DFT results

Within PBE+D2, neutral Li_i in AlGaNAs (space group P3m1, #156) (relative to the pure elements, supercell of 32 atoms) (remark: doubtful: it includes the strain energy of another functional's geometry) is found to have a formation energy of -0.44 eV.
Within PET-OMat-S (machine-learned potential), the (001) facet of YB12 (yttrium dodecaboride) (space group Fm-3m, #225) (d_slab = 11.2 Å) is found to have a surface energy of 3.34 J/m2.
VTiO4 (space group P-421m, #113) was studied in DFT (r2SCAN), where its density of states within about 0.4 eV of the Fermi level equals 0.352 states/eV per atom, its spin polarisation near the Fermi level equals 99.53 % and its largest spin moment on one atom equals 1.022 μB.
Neutral V_O (next to 2 Fe and 1 Sb) in FeSbO4 (iron antimonate) (space group F222, #22) (supercell of 36 atoms) was studied in DFT (r2SCAN), where its theoretical widest gap near the Fermi level equals 1.167 eV and its theoretical gap between filled and empty levels equals 1.167 eV.
Within DFT (PBEsol), Ba_Sr in HfSrP2 (space group R-3m, #166) (1 in every 7 substituted) (remark: doubtful) is found to have a substitution energy of 0.44 eV.
Within DFT (PBE), the (100) surface of Cu2ZnPbS4 (space group I-4) (13.9 Å film) is found to have a surface energy of 0.63 J/m2.
Si5GeC6 (space group P31m, #157) was studied in revPBE (remark: doubtful: it includes the strain energy of another functional's geometry), where its energy of mixing from GeC and SiC in the P-6m2 structure equals 1.876 meV/atom.
Within DFT (PBEsol), the (311) facet of body-centered cubic vanadium (d_slab = 5.0 Å) is found to have a work function of 3.27 eV. In experiments on V (Im-3m), the work function is 4.44 eV (contact potential).
Within optB86b-vdW, the (110) facet of cristobalite-like germanium diselenide (space group I-42d, #122) (d_slab = 6.1 Å) is found to have an electron affinity of 4.38 eV.
Within PET-OMat-S (machine-learned potential), Co5Ti (space group R32, #155) is found to have a shear modulus (Hill average) of 71.03 GPa, a Young's modulus (Hill average) of 187.1 GPa, a highest zone-centre vibration of the computed cell of 270.7 cm⁻¹, an energy of mixing from Ti and Co in the P63/mmc structure of -111.1 meV/atom, a Poisson's ratio (Hill average) of 0.317 and a longitudinal speed of sound in a polycrystal of 5.648 km/s.
Within DFT (r2SCAN), a neutral In vacancy (site 2 of 3) in In3Al3N4P2 (space group P3m1) (36-atom cell, from the pure elements) is found to have a formation energy of -0.22 eV.
Within DFT (PBE), a (010) film of Ga2AlP3 (about 12 Å thick ({110} on the underlying cubic axes), with As for the outermost P) is found to have a mean distance to the nearest neighbour of 2.375 Å, a height between the outermost atoms of 10.42 Å and a distance from a replaced site to the nearest atom of the rest of the film of 2.419 Å.
Within DFT (PBE), tetragonal silver indium selenide is found to have a density of 5.458 g/cm³, a mean distance to the nearest neighbour of 2.653 Å, a lattice constant a of 6.194 Å, a lattice constant c of 12.07 Å and a mean distance from In to its 4 nearest neighbours of 2.646 Å. Experimentally, it has a density of 5.81 g/cm³ (chalcopyrite, X-ray) and a = 6.102, c = 11.69 Å (chalcopyrite, 298 K).
The (001) facet of rock-salt potassium chloride (d_slab = 15.6 Å) was studied in DFT (PBEsol), where its electron affinity equals 1.21 eV. Measurements on KCl (Fm-3m) find an electron affinity of 0.38 eV (single crystal, additively coloured crystal with K colloids, 300-450 C, assuming metal work function 2.2 eV, electronic conductivity temperature dependence).
Neutral V_Ga (site 2 of 2) in Ga2InScO6 (space group R3, #146) (relative to the pure elements, supercell of 40 atoms) was studied in MACE-MPA-0 (machine-learned potential), where its formation energy equals 7.66 eV.
Within DFT (PBE), SnPb2SeTe2 (space group P-3m1, #164) is found to have a volume of 32.8 Å³/atom.
The (100) facet of cassiterite (tin dioxide) (d_slab = 12.1 Å) was studied in hybrid DFT (HSE06), where its ionization potential equals 9.15 eV. In experiments on SnO2 (rutile, P42/mnm), the ionisation energy is 8.5 eV.
The (11-20) surface of alpha-Zr (space group P63/mmc) (6.5 Å film) was studied in DFT (PBE) (remark: doubtful), where its density of states within about 0.2 eV of the Fermi level equals 1.271 states/eV per atom.
The (10-10) facet of SnGe (space group P-3m1, #164) (3.7 Å film with H-terminated surfaces) was studied in revPBE+D3(BJ), where its ionization potential equals 4.38 eV.
AlWAs (space group I4mm, #107) was studied in DFT (PBEsol), where its lattice constant a equals 3.283 Å, its lattice constant c equals 8.285 Å, its density equals 10.63 g/cm³, its mean distance to the nearest neighbour equals 2.656 Å and its shortest distance between two atoms equals 2.639 Å.
Within rSCAN, TiHfZr2Ba4O12 (space group I4mm, #107) is found to have an electron effective mass of 0.72 m_e.
MnZn4Se5 (space group Cm) was studied in DFT (r2SCAN), where its largest spin moment on one atom equals 4.323 μB.
The (0001) facet of Ag3Au (space group P63/mmc, #194) (d_slab = 7.2 Å) was studied in WC, where its work function equals 4.74 eV.
Within PW91, the (0001) facet of GaCu3 (space group P63/mmc, #194) (d_slab = 8.5 Å) is found to have a density of states within about 0.2 eV of the Fermi level of 0.365 states/eV per atom.
Within PW91, the (11-20) facet of ZnBeO2 (space group P3m1, #156) (d_slab = 4.5 Å) is found to have a theoretical band gap of 2.78 eV.
Within DFT (PBEsol), the (100) surface of W2CoPtP2 (space group Pmn21) (5.9 Å film) is found to have a density of states within about 0.2 eV of the Fermi level of 0.856 states/eV per atom.
The (110) facet of PdCoFe2 (space group P4/mmm, #123) (d_slab = 3.8 Å) was studied in DFT (PBEsol), where its density of states within about 0.2 eV of the Fermi level equals 0.922 states/eV per atom and its largest spin moment on one atom equals 2.886 μB.
Neutral B_i in ZrSiS (zirconium silicon sulfide) (space group P4/nmm, #129) (supercell of 24 atoms) was studied in DFT (LDA), where its theoretical gap between filled and empty levels equals 0.000 eV.
The (0001) facet of hcp gadolinium (space group P63/mmc, #194) (d_slab = 5.8 Å) was studied in DFT (PBE), where its surface energy equals 0.83 J/m2.
A (111) slab of AlSc3 (t ≈ 10 Å, outermost Sc atoms replaced with Mg) was studied in DFT (LDA), where its work function equals 4.06 eV.
Within DFT (PBE), the (100) facet of SnSi (space group I-4m2, #119) (d_slab = 8.0 Å) is found to have a mean distance to the nearest neighbour of 2.746 Å, a distance between the film's outermost nuclei of 5.575 Å and a shortest distance between two atoms of 2.719 Å.
Neutral Se_i in tetradymite-type Sb2SeTe2 (35-atom supercell at +2% (0001) epitaxial strain) was studied in PBE+D3(BJ), where its largest shift of a host atom equals 0.972 Å.